formula & symmetry & case & measured & method & remark & result \\
\hline
D019 SnTi$_3$ & #194 & (10$\bar{1}$1) slab, 3.4 Å film & - & r2SCAN meta-GGA & - & work function 3.8 eV \\
Hf5Ge3 & P63/mcm & Sc substituting for Hf (8-fold site), 1 in 20 & - & r2SCAN meta-GGA & - & lattice constant a 7.955 Å; lattice constant c 5.535 Å; mean distance from the doped site to its 8 nearest neighbours 2.806 Å; change in volume per atom -0.024 % \\
FeSc$_4$Zn$_3$ & #123 & - & - & r2SCAN meta-GGA & - & density of states within about 0.2 eV of the Fermi level 0.654 states/eV per atom; shear modulus (Hill average) 49.39 GPa; Young's modulus (Hill average) 125.4 GPa; elastic constant C11 143.1 GPa; elastic constant C12 59.96 GPa; elastic constant C13 72.94 GPa \\
Sn$_3$Y$_5$ & #140 & (101) slab, 10.8 Å film & - & r2SCAN meta-GGA & - & mean distance to the nearest neighbour 3.094 Å; distance between the film's outermost nuclei 9.481 Å; shortest distance between two atoms 3.000 Å \\
Co$_2$Hf$_3$NiSi$_3$ & #156 & (11$\bar{2}$0) slab, 5.9 Å film & - & r2SCAN+rVV10 & - & density of states within about 0.2 eV of the Fermi level 0.823 states/eV per atom \\
CoNi$_2$Pd & #187 & $\mathrm{Zn_{Pd}}$, 1 in 9 & - & N12 & doubtful: it includes the strain energy of another functional's geometry & substitution energy -1.1 eV \\
AuInZr & #186 & (11$\bar{2}$0) slab, 6.9 Å film & - & r2SCAN meta-GGA & - & calculated band gap 0.0 eV \\
CdMgO$_6$Zn$_4$ & #12 & (100) slab, 19.5 Å film & - & GGA-PBEsol & - & electron affinity 4.7 eV \\
Ba2VO4 & I4/mmm & (001) surface, 13.3 Å film & - & DFT-LDA & - & density of states within about 0.2 eV of the Fermi level 0.413 states/eV per atom; spin polarisation near the Fermi level 81.46 %; largest spin moment on one atom 0.621 μB \\
ordered LaIr$_2$Sn$_{1.5}$Ge$_{0.5}$ & #115 & neutral $\mathrm{Sn_{Ir}}$ (site 1 of 3), 30-atom cell, from the pure elements & - & r2SCAN meta-GGA & - & defect formation energy 1.3 eV \\
Au$_5$Sn & #155 & $\mathrm{Co_{Sn}}$, 1 in 4 & - & r2SCAN meta-GGA & - & lattice constant a 5.062 Å; lattice constant c 14.62 Å; mean distance from the doped site to its 12 nearest neighbours 2.871 Å; change in volume per atom -1.951 % \\
AgCl$_3$Na$_2$ & #71 & (100) slab, 7.9 Å film & - & HSEsol & - & electron affinity 2.9 eV \\
Mo$_2$N$_3$Ti$_2$ & #139 & (100) slab, 8.4 Å film & - & HSE06 hybrid DFT & - & calculated band gap 0.0 eV \\
Cd$_3$Mg$_2$Te$_6$Zn & #8 & - & - & rSCAN & - & calculated widest gap near the Fermi level 1.662 eV; calculated gap between filled and empty levels 1.662 eV \\
avogadrite (potassium borofluoride) & #62 & (010) slab, 8.2 Å film & - & HSE06 hybrid DFT & - & calculated smallest direct gap 9.287 eV \\
GaLa$_2$Rh$_2$ & #64 & (110) slab, 7.6 Å film & - & r2SCAN+SOC & - & density of states within about 0.2 eV of the Fermi level 0.794 states/eV per atom \\
chalcopyrite silver thioaluminate & - & - & band gap 3.13 eV (single crystal, room-temperature gap) & MS0 & - & calculated widest gap near the Fermi level 2.529 eV; calculated gap between filled and empty levels 2.529 eV \\
Cd$_2$Pb$_2$Se$_5$Sn & #166 & (010) slab, 8.4 Å film & - & r2SCAN meta-GGA & - & electron affinity 3.6 eV \\
CaMgPt2Al2 & P-3m1 & In substituting for Al, 1 in 12 & - & GGA-PBEsol & - & substitution energy 0.4 eV \\
Mo$_2$TaW & #123 & - & - & GGA-PBEsol & - & density of states within about 0.4 eV of the Fermi level 0.475 states/eV per atom \\
B$_2$NbO$_6$Sr & #148 & neutral $\mathrm{V_{O}}$, 30-atom cell & - & GGA-PBEsol & - & density of states within about 0.4 eV of the Fermi level 0.371 states/eV per atom \\
In2CuAu3Sn3 & P3m1 & neutral Au-on-In antisite (4-fold site), 36-atom cell, from the pure elements & - & HSE06 hybrid DFT & doubtful: it includes the strain energy of another functional's geometry & defect formation energy 0.5 eV \\
CoCu2Al & R3m & (11-20) surface, 5.2 Å film & - & HSE06 hybrid DFT & - & net moment 0.5 μB/atom \\
Al$_2$In$_6$O$_8$Pt & #225 & - & - & DFT-LDA & - & volume 14 Å³/atom \\
indium(II) sulfide & #166 & - & InS (orthorhombic, Pnnm): density 5.2 g/cm³ (298 K) & HSE06+D3 & - & lattice constant a 3.879 Å; lattice constant c 24.91 Å; density 4.507 g/cm³; mean distance to the nearest neighbour 2.517 Å; mean spacing of the layers 8.303 Å \\
PdGa5 & I4/mcm & Au substituting for Pd, 1 in 4 & - & AM05 & doubtful & density of states within about 0.4 eV of the Fermi level 0.238 states/eV per atom \\
ordered Cd$_{0.75}$Zn$_{0.25}$S & #9 & neutral $\mathrm{V_{S}}$ (site 2 of 4), 32-atom cell & - & HSE06 hybrid DFT & - & calculated widest gap near the Fermi level 2.502 eV; calculated gap between filled and empty levels 2.502 eV \\
AlMo$_2$Ti$_3$ & #123 & neutral $\mathrm{Ti_{Mo}}$, 24-atom cell & - & r2SCAN meta-GGA & - & density of states within about 0.4 eV of the Fermi level 0.938 states/eV per atom \\
CNbV & #62 & (100) slab, 15.7 Å film & - & GGA-PBEsol & - & density of states within about 0.2 eV of the Fermi level 0.649 states/eV per atom \\
yttrium monosilicide & #11 & - & YSi (Cmcm): band gap 0 eV (metallic, no gap) & HISS & - & calculated band gap 0.0 eV \\
F$_6$MoNa & #225 & (001) slab, 8.4 Å film & - & HSE06 hybrid DFT & - & largest spin moment on one atom 0.593 μB \\
AgLa$_2$Pd$_4$Si$_3$ & #115 & $\mathrm{Al_{Si}}$ (4-fold site), 1 in 12 & - & r2SCAN meta-GGA & - & substitution energy -0.2 eV \\